According to DFT-PBEsol, tetragonal Hg2GePbP4 (space group No. 82) has a shear modulus (Hill average) of 29.88 GPa, a Young's modulus (Hill average) of 77.82 GPa, an elastic constant C11 of 91.63 GPa, an elastic constant C12 of 52.66 GPa, an elastic constant C13 of 53.16 GPa and an elastic constant C33 of 89.32 GPa. According to HISS, the (100) tetragonal Nb3Ru4Cu surface (space group No. 139) (film thickness 11.0 Å) has a work function of 4.64 eV. At the TASK level, trigonal KNaGe2As2 (space group No. 156) shows a theoretical smallest direct gap of 1.629 eV. At the optB88-vdW level, the point defect Hg(Au) in tetragonal Ca4AuBi3 (space group No. 123) (1 out of 4) (remark: doubtful: it includes the strain energy of another functional's geometry) shows a substitution energy of 0.53 eV. According to PET-OMat-S (machine-learned potential), the (110) cubic RuPdGa2 surface (space group No. 225) (film thickness 10.7 Å) has a surface energy of 0.99 J/m2. At the DFT-r2SCAN level, the (110) tetragonal AgInSn2 surface (space group No. 123) (film thickness 4.7 Å) shows a density of states within about 0.2 eV of the Fermi level of 0.593 states/eV per atom. According to DFT-PBEsol, the point defect Ni(Cr) in hexagonal WMoCrC3 (space group No. 174) (1 out of 6) has a density of states within about 0.4 eV of the Fermi level of 0.359 states/eV per atom. According to MS1, the (110) surface of RbTlS (space group C2/m) (16.8 Å film) (remark: doubtful: it includes the strain energy of another functional's geometry) has a surface energy of 0.15 J/m2. According to DFT-HSE06, a (110) film of TiRu2Ge (thickness ≈ 8 Å, Sn substituted for the outermost Ge) has a density of states within about 0.2 eV of the Fermi level of 0.318 states/eV per atom. According to DSH, vacancy-ordered double perovskite cesium hexabromotellurate(IV) (space group No. 225) has a theoretical widest gap near the Fermi level of 3.840 eV and a theoretical gap between filled and empty levels of 3.840 eV. When it is measured, the optical gap is 2.2 eV (optical). According to r2SCAN+rVV10, the (001) monoclinic nickel metasilicate surface (space group No. 15) (film thickness 7.3 Å) (remark: doubtful: the cells may differ in a second way, such as a distortion that only some of them made, so their differences needn't come from the stated change) has an electron affinity of 5.03 eV. At the DFT-r2SCAN level, monoclinic SrSbS2I (space group No. 11) shows an energy of formation of -1.30 eV/atom.